Cs3Bi7Se12 (Cm): calculated and measured properties

Volume
- experiment: 33.29 Å³/atom (293 K, diffraction)
- calculated, PBEsol: 32.51 Å³/atom
- calculated, r²SCAN: 33.86 Å³/atom
- calculated, PET-OMat-S+D3(BJ) (machine-learned potential): 32.81 Å³/atom
- calculated, r²SCAN+rVV10: 32.98 Å³/atom